Calculated properties

DFT (LDA) predicts that Pt3Al [Pm-3m] (on the lattice of Pt3Ni) has a computed bandgap of 0.0 eV.
MEAM (force field) gives MnFeNi2 [Pmmm] (-1.5% biaxial strain in the (010) plane) a cell volume per atom of 11 A^3/atom.
CHGNet 0.3.0 (machine-learned potential) predicts that ZnSeO4 [P2/c, No. 13] (remark: without LO-TO splitting) has a maximum zone-center phonon frequency (no LO-TO splitting) of 737 1/cm.
PET-OMAD-S (machine-learned potential) predicts that Ge3C [P-4m2] has a VRH shear modulus G of 57.12 GPa, an E_VRH of 144.7 GPa, a second-order elastic constant C11 of 167.8 GPa, a second-order elastic constant C12 of 62.86 GPa, a second-order elastic constant C13 of 74.06 GPa and a second-order elastic constant C33 of 171.7 GPa.
TASK gives Cd2ZnS2Se [Imm2, No. 44] a hole conductivity effective mass (directional harmonic mean) of 0.403 m₀.
DFT-PBEsol predicts that L12 Cu3Au has a compression modulus of 171 GPa. In the lab, it shows a bulk modulus of 152 GPa.
DFT-PBEsol gives Ge3Si7 [R3m, No. 160] a hole conductivity effective mass (directional harmonic mean) of 0.174 m₀.
GLLB-SC predicts that WMoSe2Te2 [P3m1] (+4.5% shear strain between [11-20] and [0001]) has a computed minimum direct energy gap of 1.444 eV.
DFT-HSE06 gives a sheet of BiSb3S6 (-0.8% biaxial strain in its plane) an electron affinity (EA) of 4.7 eV.
PBE+D4 gives Na2AgSbO4 [P-6m2, No. 187] (remark: doubtful: it includes the strain energy of another functional's geometry) a ΔH_f of -1.1 eV per atom.
DFT-PBEsol predicts that Nb4V2C3 [C2/m, No. 12] has a mean density of states in a window of roughly ±0.2 eV centred on E_F of 0.574 states/eV per atom.
PBE+D3(BJ) predicts that HfSnO4 [P-3m1, No. 164] ((0001)-plane biaxial strain: -1%) has a lattice parameter a of 3.192 Å, a c of 9.257 Å, a density ρ of 7.341 g/cm³, a mean NN distance of 2.099 Å, a shortest center-to-vertex distance in the Sn coordination polyhedron of 2.109 Å and a first-shell Sn bond distance (max.) of 2.109 Å.